{"formula": "tetragonal Ge₃Si₂", "sg": "I4̄m2, tetragonal", "case": "point defect Sn_Si (site 1 of 2), 1 in 20", "xc": "r2SCAN", "lattice constant a [Å]": 3.954, "lattice constant c [Å]": 27.96, "mean distance from the doped site to its 4 nearest neighbours [Å]": 2.585, "change in volume per atom [%]": 1.204}
{"formula": "TaTe4", "sg": "C2/c", "xc": "PBEsol", "lattice constant a [Å]": 9.202, "lattice constant b [Å]": 9.221, "lattice constant c [Å]": 6.779}
{"formula": "orthorhombic KHS", "sg": "Cmcm, orthorhombic", "xc": "HSE06", "lattice constant a [Å]": 4.740, "lattice constant b [Å]": 7.036, "lattice constant c [Å]": 8.381, "density [g/cm³]": 1.715, "mean distance to the nearest neighbour [Å]": 1.956, "shortest distance between two atoms [Å]": 1.342, "experiment": "KHS (B22, R-3m): density 1.71 g/cm³"}
{"formula": "YbCuSb", "sg": "Cmc21", "case": "Bi substituting for Sb, 1 in 8", "xc": "PBEsol", "lattice constant a [Å]": 4.473, "lattice constant b [Å]": 7.749, "lattice constant c [Å]": 7.225, "mean distance from the doped site to its 3 nearest neighbours [Å]": 2.706, "change in volume per atom [%]": 0.866}
{"formula": "SrRh2Ga2", "sg": "Cmme", "xc": "r2SCAN", "lattice constant a [Å]": 6.174, "lattice constant b [Å]": 6.179, "lattice constant c [Å]": 9.955}
{"formula": "orthorhombic Cu₂SiS₃", "sg": "Cmc2₁, orthorhombic", "case": "point defect Ga_Cu, 1 in 12", "xc": "r2SCAN", "lattice constant a [Å]": 10.96, "lattice constant b [Å]": 6.393, "lattice constant c [Å]": 6.085, "mean distance from the doped site to its 4 nearest neighbours [Å]": 2.520, "change in volume per atom [%]": 1.858}
{"formula": "tetragonal Yb-Cr-Al compound YbCr₄Al₈", "sg": "I4/mmm, tetragonal", "case": "point defect Co_Cr, 12.5% Co", "xc": "PBEsol", "remark": "doubtful", "lattice constant a [Å]": 8.795, "lattice constant c [Å]": 5.024, "mean distance from the doped site to its 10 nearest neighbours [Å]": 2.570, "change in volume per atom [%]": -0.311}
{"formula": "monoclinic indium aluminum nitride (In₂AlN₃)", "sg": "Cm, monoclinic", "xc": "r2SCAN", "lattice constant a [Å]": 12.53, "lattice constant b [Å]": 3.380, "lattice constant c [Å]": 8.082}
{"formula": "monoclinic Y₄SbBi₃", "sg": "P2/c, monoclinic", "xc": "r2SCAN", "lattice constant a [Å]": 7.708, "lattice constant b [Å]": 8.903, "lattice constant c [Å]": 7.707}
{"formula": "triclinic K₃Ag₃Os₃ICl₁₇", "sg": "P1, triclinic", "xc": "PBEsol", "lattice constant a [Å]": 9.097, "lattice constant b [Å]": 9.498, "lattice constant c [Å]": 9.583}
{"formula": "hexagonal Hf-Ni-Al compound HfNiAl", "sg": "P6̄2m, hexagonal", "xc": "r2SCAN", "lattice constant a [Å]": 6.835, "lattice constant c [Å]": 3.417}
{"formula": "MoPt2Si3", "sg": "Pmc21", "xc": "r2SCAN", "lattice constant a [Å]": 3.485, "lattice constant b [Å]": 9.207, "lattice constant c [Å]": 5.504, "experiment": "a = 3.484, b = 9.151, c = 5.482 Å (293 K, diffraction, on the paper's own axes)"}